formula & space group & case & lab value & method & remark & result \\
\hline
monoclinic F$_{14}$Li$_{2}$OTi$_{2}$W & Cc & - & - & r2SCAN+rVV10 & - & B$_{0}$ 27 GPa \\
hexagonal intermetallic Y$_{3}$RhAl$_{5}$ & P-62m & - & - & DFT (r2SCAN) & - & net spin moment 0.00 μB/atom \\
SrCa3S4 & Cmmm & - & - & HSEsol & - & calculated bandgap 3.22 eV \\
monoclinic lutetium iron hafnium oxide LuFe$_{2}$HfO$_{6}$ & Pc & - & - & r2SCAN+U & - & calculated minimum direct band gap 1.94 eV \\
tetragonal lithium manganese antimonide Li$_{6}$MnSb$_{3}$ & I-4m2 & - & - & DFT (PBE) & - & E$_{form}$ -0.46 eV/atom \\
monoclinic CoKO$_{6}$Si$_{2}$ & C2/c & no spin & - & DFT (r2SCAN) & - & mass density 3.89 g/cm³; cohesive energy per atom 5.55 eV/atom \\
hexagonal CFe$_{2}$Si$_{3}$Ta$_{3}$ & P6$_{3}$/mcm & - & - & DFT (PBE) & - & mass density 10.64 g/cm³; decomposition energy ΔE$_{d}$ (compound minus competing phases) 101 meV/atom; cohesive energy per atom 6.68 eV/atom; DOS at E$_{F}$ 0.46 per eV per atom \\
tetragonal europium ruthenium iridium arsenide EuRuIrAs$_{2}$ & P4/nmm & - & - & DFT (r2SCAN) & - & E$_{form}$ -0.74 eV/atom \\
Li2SrMn2N2 & I41/amd & - & - & DFT (r2SCAN) & - & largest local moment 3.08 Bohr magnetons; volume magnetization μ$_{0M}$ 0.00 T; Fermi-level spin polarization magnitude 0.0 %; ferromagnetic stabilization energy relative to the lowest competing magnetic order -165 meV per magnetic atom \\
KTi2Cl6 & P-31m & - & - & rev-vdW-DF2 & the magnetic order is undecided & net spin moment 0.33 μB/atom \\
ScRu2P2 & I4/mmm & - & - & DFT (r2SCAN) & - & net spin moment 0.00 μB/atom \\
monoclinic Li$_{2}$O$_{5}$Si$_{2}$ & C2/c & - & Li2O5Si2 (Ccc2): Young's modulus = 122 GPa (polycrystal, 295 K, ultrasonic resonance); Li2O5Si2 (amorphous): shear modulus = 30 GPa & DFT (r2SCAN) & - & modulus of rigidity 43 GPa; Young modulus 103 GPa \\
tetragonal francium palladium chloride Fr$_{2}$PdCl$_{4}$ & I4/mmm & - & - & HSE06 with spin-orbit coupling & - & calculated bandgap 3.47 eV \\
hexagonal tantalum tungsten carbide TaW$_{2}$C$_{3}$ & P6$_{3}$/mmc & - & - & DFT (r2SCAN) & - & E$_{form}$ -0.14 eV/atom \\
rhombohedral lithium tin fluoride LiSnF$_{3}$ & R3m & - & - & r2SCAN with spin-orbit coupling & - & VBM spin splitting (r2SCAN) 1 meV; Rashba parameter at the VBM (r2SCAN) 0.03 eV Å; CBM spin splitting (r2SCAN) 1 meV; Rashba coupling strength α$_{R}$ at the bottom of the conduction band in r2SCAN 0.12 eV Å; uniaxial spin fraction at the CB edge (r2SCAN) 81 % \\
TiAl3 & P63/mmc & - & TiAl3 (γ, I4/mmm): formation enthalpy = -142.3 kJ/mol & DFT (PBE) & - & E$_{form}$ -0.32 eV/atom \\
cubic potassium nickel fluoride KNi$_{2}$F$_{6}$ & Fm-3m & - & - & r2SCAN+U & - & average volume per atom 12.9 Å^3/atom \\
Bi2O2S & Amm2 & - & - & r2SCAN+D4 & - & average volume per atom 19.0 Å^3/atom \\
tetragonal yttrium thorium cobalt boride YThCo$_{4}$B$_{4}$ & P4/mmm & - & - & DFT (r2SCAN) & - & B$_{0}$ 166 GPa \\
Mg2Co3Ni & Cmcm & - & - & DFT (r2SCAN) & - & mass density 5.99 g/cm³; decomposition energy ΔE$_{d}$ (compound minus competing phases) 44 meV/atom; cohesive energy per atom 3.73 eV/atom; DOS at E$_{F}$ 0.77 per eV per atom \\
Gd4C2H2Se & P63/mmc & - & - & DFT (r2SCAN) & - & mass density 7.74 g/cm³; decomposition energy ΔE$_{d}$ (compound minus competing phases) 24 meV/atom; cohesive energy per atom 5.16 eV/atom \\
monoclinic AlEuNaNbO$_{6}$ & Cm & - & - & the Hubbard-I limit (on PBEsol, with multiplets scaled to measurement) & - & lanthanide valence in the Hubbard-I approximation 3; energy to transfer an electron from the filled bands into the 4f shell 2.5 eV \\
Cs2PdBr4 & C2/m & - & - & DFT (r2SCAN) & - & E$_{form}$ -1.36 eV/atom \\
K2PdI6 & I4/mmm & - & - & r2SCAN+rVV10 & - & average volume per atom 37.2 Å^3/atom \\